manganese gallium nitride (Mn₃GaN) [Pm-3m, cubic], (001) in-plane biaxial strain of +0.8% by DFT (PBEsol) -> volume 10.5 Å³/atom; vs lab value: unstrained Mn3GaN (Pm-3m): volume = 11.85 Å³/atom (diffraction)
HfNbN₂ [P-6m2, hexagonal], under 10 GPa pressure by DFT (PBE) -> density of states within about 0.2 eV of the Fermi level 0.335 states/eV per atom, mean Fermi velocity 4.684 10⁵ m/s
InAlAs2 [P-3m1] by optB88-vdW (remark: without LO-TO splitting) -> highest zone-center phonon frequency 213 cm-1
alpha-magnesium chloride by HSE03 -> calculated smallest direct gap 6.748 eV; vs lab value: band gap = 9.2 eV
B4N3P [Cm] by DFT (PBEsol) (remark: without LO-TO splitting) -> highest zone-center phonon frequency 1080 cm-1
BaAlSi [P-6m2, hexagonal], (0001) in-plane biaxial strain of -1% by r2SCAN meta-GGA (remark: without LO-TO splitting) -> highest zone-center phonon frequency 435 cm-1
Ge₃C [P3m1, trigonal] by MACE-MPA-0 (machine-learned potential) (remark: without LO-TO splitting) -> highest zone-center phonon frequency 571 cm-1
RhCo [P-6m2, hexagonal] by MS2 (remark: doubtful: it includes the strain energy of another functional's geometry) -> formation energy 0.07 eV/atom
Cu2CdSnTe2S2 [Fmm2], +3% biaxial strain in the (001) plane by DFT (PBEsol) -> energy relative to the unstrained cell 8.439 meV/atom, mean in-plane stress, positive in tension 1.761 GPa
zinc-blende ZnO, (111) in-plane biaxial strain of +1% by DFT (PBE) -> volume 12.5 Å³/atom; vs lab value: unstrained ZnO (P63mc): volume = 11.90 Å³/atom (293 K, diffraction)
GeSi₇ [Amm2, orthorhombic], under 6 GPa pressure by HSE06@PBE -> calculated smallest direct gap 1.100 eV
Na₂CdSe₂O₆ [R-3m, rhombohedral] by DFT (PBE) -> formation energy -1.20 eV/atom